β-magnesium molybdate; DFT-r2SCAN; volume 13 Å³/atom; vs lab value: volume 13.23 Å³/atom (293 K, diffraction)
La3RuIn (space group #221); DFT-r2SCAN; volume 33 Å³/atom
CuScTe2 (space group #122); r²SCAN+rVV10; volume 30 Å³/atom
BaPtP (space group #14); DFT-r2SCAN; volume 25 Å³/atom
LaMn2O6 (space group P-31m); r²SCAN+U; volume 12 Å³/atom
C15 TaV2 (space group #227); DFT-r2SCAN; volume 15 Å³/atom; vs lab value: volume 15.29 Å³/atom (diffraction)
TiGeSb (space group #129); DFT-r2SCAN; volume 19 Å³/atom; vs lab value: volume 18.76 Å³/atom (295 K, diffraction)
Li2CN2 (lithium carbodiimide) (space group #139); DFT-r2SCAN; volume 12 Å³/atom; vs lab value: volume 11.78 Å³/atom (diffraction)
SrAu (space group #221); DFT-PBE; volume 28 Å³/atom; vs lab value: SrAu (P21/m): volume 29.10 Å³/atom (diffraction)
PbGeTe2 (space group #160); r²SCAN+rVV10; volume 30 Å³/atom
ordered Rb0.5Li0.5BiO3 (space group #146); DFT-r2SCAN; volume 18 Å³/atom
kyawthuite (bismuth antimonate) (space group #15); DFT-r2SCAN; volume 13 Å³/atom; vs lab value: volume 12.86 Å³/atom (293 K, diffraction)
BaLaRh2Si2 (space group Pmma); r²SCAN+rVV10; volume 22 Å³/atom
Pd2ZrTe4 (space group #164); r²SCAN+rVV10; volume 24 Å³/atom
LaIrSi (space group #129); DFT-r2SCAN; volume 22 Å³/atom; vs lab value: LaIrSi (P213): volume 21.47 Å³/atom (diffraction)
CsZrNi2P2 (space group #164); DFT-r2SCAN; volume 20 Å³/atom
Cs2Mo3As3 (space group #187), no spin; r²SCAN+rVV10; volume 28 Å³/atom
RbBiO2 (space group #15); r²SCAN+rVV10; volume 20 Å³/atom
PbCdI3 (space group P-3m1); r²SCAN+rVV10; volume 40 Å³/atom
K2GeWO6 (space group Fm-3m); DFT-r2SCAN; volume 11 Å³/atom
Ba4Al3Si3H4 (space group #160); r²SCAN+rVV10; volume 22 Å³/atom
Cu3Ga (space group #59); DFT-r2SCAN; volume 12 Å³/atom
CsTaSe3 (space group #36); DFT-r2SCAN; volume 32 Å³/atom
ThTeO4 (space group #14); r²SCAN+D4; volume 16 Å³/atom
CaPt (space group #221); DFT-r2SCAN; volume 21 Å³/atom
AgZn2GaSe4 (space group #121); r²SCAN+rVV10; volume 23 Å³/atom
TiAu5Cd (space group Cm); DFT-r2SCAN; volume 18 Å³/atom
MoSi2N4 (space group P63/mmc); r²SCAN+rVV10; volume 10 Å³/atom
BaAuP (space group #194); r²SCAN+rVV10; volume 25 Å³/atom
rocksalt lanthanum antimonide; DFT-PBE; volume 35 Å³/atom; vs lab value: volume 34.35 Å³/atom (diffraction)
Bi2O3 (space group I4/mmm); r²SCAN+rVV10; volume 17 Å³/atom; vs lab value: Bi2O3 (P-421c): volume 16.88 Å³/atom (diffraction)
EuPb2As2 (space group #164); DFT-PBE; volume 31 Å³/atom